{"compound": "Tl6AsPO8", "space_group": "P3", "method": "r2SCAN meta-GGA", "cell volume per atom [Å3/atom]": 20.6}
{"compound": "Sn2CdPbTe4", "space_group": "Pmmm, #47", "method": "MS-PBEl", "cell volume per atom [Å3/atom]": 31.5}
{"compound": "PbSn3La4O4", "space_group": "I4mm, #107", "method": "HISS", "cell volume per atom [Å3/atom]": 23.5}
{"compound": "BiSb3V4O16", "space_group": "P2, #3", "method": "HSE06 hybrid DFT", "cell volume per atom [Å3/atom]": 13.5}
{"compound": "alpha-PdTi", "method": "r2SCAN meta-GGA", "cell volume per atom [Å3/atom]": 15.5, "measured": "PdTi (Pm-3m): volume = 16.08 Å³/atom (diffraction)"}
{"compound": "W4S4TeSe3", "space_group": "Cm, #8", "method": "PET-MAD-S 1.6+D3(BJ) (machine-learned potential)", "cell volume per atom [Å3/atom]": 19.8}
{"compound": "VMoTiO6", "space_group": "P42nm, #102", "method": "GGA-PBEsol", "cell volume per atom [Å3/atom]": 10.2}
{"compound": "Sn2Zn2CaBa", "space_group": "Imm2, #44", "method": "GGA-PBEsol", "cell volume per atom [Å3/atom]": 27.5}
{"compound": "Cu3Pd", "space_group": "P63/mmc, #194", "method": "r2SCAN meta-GGA", "cell volume per atom [Å3/atom]": 12.4, "measured": "Cu3Pd (P4/mmm): volume = 12.50 Å³/atom (diffraction)"}
{"compound": "MoZrTi2C4", "space_group": "R3m, #160", "method": "PET-OMAD-S (machine-learned potential)", "cell volume per atom [Å3/atom]": 10.6}
{"compound": "K2ICl", "space_group": "P4/mmm, #123", "method": "PET-OMAD-S (machine-learned potential)", "cell volume per atom [Å3/atom]": 37.4}
{"compound": "BiHgBaRb", "space_group": "F-43m, #216", "method": "r2SCAN meta-GGA", "cell volume per atom [Å3/atom]": 39.1}
{"compound": "chalcopyrite SnCdP2", "space_group": "I-42d, #122", "method": "MS1", "cell volume per atom [Å3/atom]": 25.8}
{"compound": "Mg3Zn2Sn", "space_group": "P4/mmm", "method": "GGA-PBEsol", "cell volume per atom [Å3/atom]": 19.3}
{"compound": "inverse perovskite InLa3N", "method": "PET-OMat-S (machine-learned potential)", "cell volume per atom [Å3/atom]": 27.2, "measured": "volume = 26.96 Å³/atom (diffraction)"}
{"compound": "Ag2Rh2Ca3SrN2", "space_group": "Fmmm, #69", "method": "MACE-MPA-0 (machine-learned potential)", "cell volume per atom [Å3/atom]": 20.1}
{"compound": "Mg3RhCu2", "space_group": "P-3m1", "method": "r2SCAN meta-GGA", "cell volume per atom [Å3/atom]": 15.0}
{"compound": "ZnAuY2", "space_group": "Fm-3m, #225", "method": "PET-MAD-S 1.6 (machine-learned potential)", "cell volume per atom [Å3/atom]": 22.8}
{"compound": "Ag4PdMg5", "space_group": "P4/mmm, #123", "method": "r2SCAN meta-GGA", "cell volume per atom [Å3/atom]": 17.5}
{"compound": "BiMnCuSe3", "space_group": "P21/m, #11", "method": "MACE-MPA-0 (machine-learned potential)", "remark": "not the ground state", "cell volume per atom [Å3/atom]": 23.2}
{"compound": "Y3CTe", "space_group": "Cmcm", "method": "PET-MAD-S 1.6 (machine-learned potential)", "cell volume per atom [Å3/atom]": 23.5}
{"compound": "Hf2Sc3N4", "space_group": "C2/m, #12", "method": "GGA-PBEsol", "cell volume per atom [Å3/atom]": 12.6}
{"compound": "Ga2Rh2Sr", "space_group": "P4/nmm, #129", "method": "MACE-MPA-0 (machine-learned potential)", "cell volume per atom [Å3/atom]": 19.6}
{"compound": "Sc3Cu3SiSe8", "space_group": "P-4, #81", "method": "PET-OMat-S (machine-learned potential)", "cell volume per atom [Å3/atom]": 25.1}